DFT-PBE predicts that Pd2BiAs (P-6m2) has a density of 9.997 g/cm³, a mean distance to the nearest neighbour of 2.717 Å, a lattice constant a of 4.007 Å, a lattice constant c of 5.936 Å and a mean distance from the As site to its 6 nearest neighbours of 2.683 Å.
DFT-PBEsol predicts that Sr2HfSnO6 (I4/m) (-1% biaxial strain parallel to (001)) has a calculated smallest direct gap of 4.345 eV.
PBE+U gives Sr4ReCrO8 (P4/mmm) a largest spin moment on one atom of 2.710 μB.
PBE+D3(BJ) gives SbNbH8 (C2/m) a formation energy of 0.53 eV/atom.
PBE+D3(BJ) gives ordered In0.5Al0.5N (P3m1) (+1.5% [1-100] uniaxial strain) a hole mass (harmonic mean over directions) of 0.428 m_e, an energy relative to the unstrained cell of 1.863 meV/atom and a uniaxial stress, positive in tension of 3.063 GPa.
DFT (r2SCAN) gives γ-titanium monoaluminide (P4/mmm) a transverse speed of sound in a polycrystal of 4.481 km/s and an elastic Debye temperature of 586.1 K.
DFT (r2SCAN) gives MnPtAs (F-43m) (cell parameters taken from MnPtSb) a density of states within about 0.2 eV of the Fermi level of 0.330 states/eV per atom, a mean Fermi velocity of 6.867 10⁵ m/s, a spin polarisation near the Fermi level of 39.60 % and a largest spin moment on one atom of 4.204 μB.
HSE06@PBE predicts that HfSn3Se8 (P-3m1) (-3.6% (0001) biaxial strain, out-of-plane dimension fixed) (remark: doubtful: the step to a band edge, which was taken from another method's bands, may not hold here) has a calculated band gap of 0.51 eV.
PET-OMat-S (machine-learned potential) gives Ti3Zn (Pmm2) (-0.75% biaxial strain parallel to (001)) an energy relative to the unstrained cell of 0.885 meV/atom and a mean in-plane stress, positive in tension of -1.130 GPa.
PET-OMat-S (machine-learned potential) predicts that La2FeSnO6 (Fm-3m) (under an applied pressure of 10 GPa) has a volume of 12.4 Å³/atom.
HSE06@PBE gives GeSi5 (Imm2) (at 4 GPa) a calculated band gap of 1.04 eV.
DFT-PBEsol gives Zr4CN2 (I4/mmm) a density of 6.965 g/cm³, a lattice constant a of 4.563 Å and a mean distance from the Zr site to its first shell of neighbours of 2.283 Å.
SCAN predicts that Li6LaYSb4 (P2/m) has a calculated smallest direct gap of 0.564 eV.
Experiment gives unstrained InP (zinc blende, F-43m) a highest zone-centre phonon of 305 cm⁻¹ (single crystal, 300 K, Raman scattering). GFN1-xTB (tight binding) gives wurtzite indium(III) phosphide (P6_3mc) (+1.6% [1-100] uniaxial strain) (remark: without LO-TO splitting) a highest zone-center phonon of 334 cm-1.
DFT-PBEsol predicts that L12 NiPt3 (Pm-3m) has an elastic constant C44 of 121.2 GPa, a largest spin moment on one atom of 0.739 μB, a Poisson's ratio (Hill average) of 0.337, a longitudinal speed of sound in a polycrystal of 4.593 km/s, a transverse speed of sound in a polycrystal of 2.280 km/s and an elastic Debye temperature of 316.1 K.
DFT-PBE predicts that ordered AlSb0.75As0.25 (P-43m) has a formation energy of -0.22 eV/atom.
In experiments on unstrained HfS2 (CdI2-type layered hexagonal, P-3m1), the band gap is 2.01 eV (single crystal, 300 K, optical absorption). GW (G0W0@PBE) predicts that 1T-hafnium disulphide (P-3m1) (-1.5% biaxial strain parallel to (0001)) has a calculated band gap of 1.68 eV.
In the lab, unstrained ZrC (cubic, Fm-3m) shows a bulk modulus of 223 GPa (293 K, polycrystal average from single-crystal data). DFT-PBEsol predicts that zirconium monocarbide (ZrC) (Fm-3m) (cell parameters taken from ZrN) has a bulk modulus of 320 GPa.
MS2 gives NiAl4 (I4/mmm) a density of states within about 0.2 eV of the Fermi level of 0.343 states/eV per atom.
SCAN gives a 2D sheet of Ge2PBr (uniaxial Δa/a_0 = +2.4% at fixed transverse dimensions, with a the shortest lattice vector) an ionization potential of 5.73 eV.
DFT-PBEsol predicts that CaMg2AsBi (P3m1) has a calculated band gap of 0.57 eV.
GFN1-xTB (tight binding) predicts that 8H-carborundum (P6_3mc) (+1% biaxial strain parallel to (0001)) has an energy relative to the unstrained cell of 3.405 meV/atom and a mean in-plane stress, positive in tension of 4.763 GPa.
DFT-PBEsol predicts that quartz-type boron orthophosphate (+1% biaxial strain parallel to (0001)) has an energy relative to the unstrained cell of 0.689 meV/atom and a mean in-plane stress, positive in tension of 1.677 GPa.
DFT-PBEsol predicts that Mo6CoAg (Pm-3) has a density of states within about 0.2 eV of the Fermi level of 1.145 states/eV per atom, a spin polarisation near the Fermi level of -20.96 % and a largest spin moment on one atom of 0.803 μB.